Computed values

Crystal	Symmetry	Case	measured	Method	Result
Ni2In-type MnCoGe	-	Zn_{Mn}, 1 out of 12	-	r2SCAN	ΔE_sub 1.1 eV
trigonal PbGeTeO6(11-20) surface	P312, No. 149	film thickness 7.7 Å	-	r²SCAN+rVV10	EA 4.7 eV
rhombohedral Sc4RhPt2Zn(10-10) surface	R-3m, No. 166	film thickness 6.6 Å	-	HSE06	theoretical VBM–CBM gap 0.0 eV
CdSnTe2	P4/mmm	-	-	LAK	cell volume per atom 32 Å³/atom
rutile tin(IV) oxide(101) surface	-	film thickness 8.0 Å	bulk SnO2 (rutile, P42/mnm): band gap = 3.8 eV (powder, UV-vis-NIR diffuse reflectance)	HSEsol	theoretical VBM–CBM gap 2.2 eV
hexagonal TaCrP	P-62m, No. 189	-	-	r2SCAN	net magnetic moment μ 0.0 μB/atom
monoclinic NbMoS3Se	Pm, No. 6	-	-	r2SCAN	density of states within about 0.2 eV of the Fermi energy 0.523 states/eV per atom
trigonal Th2N2S(11-20) surface	P-3m1, No. 164	film thickness 15.9 Å	-	PBEsol	VBM depth below vacuum 3.6 eV
tetragonal Hf4NiGe(100) surface	I422, No. 97	film thickness 6.5 Å	-	r2SCAN	density of states within about 0.2 eV of the Fermi energy 0.916 states/eV per atom
orthorhombic MnRh6Al5(010) surface	Cmmm, No. 65	film thickness 18.9 Å	-	LDA	net magnetic moment μ 0.4 μB/atom
rhombohedral Zr3CN	R3m, No. 160	Ti_{Zr} (next to 3 N), 1 out of 21	-	MACE-MPA-0 (machine-learned potential)	ΔE_sub 0.3 eV
SnAu	-	(110) film, about 15 Å thick	-	PBEsol	unit-cell edge length a 3.483 Å; lattice constant b 4.926 Å; mean nearest-neighbor separation 2.961 Å; distance between the outermost atomic planes 12.46 Å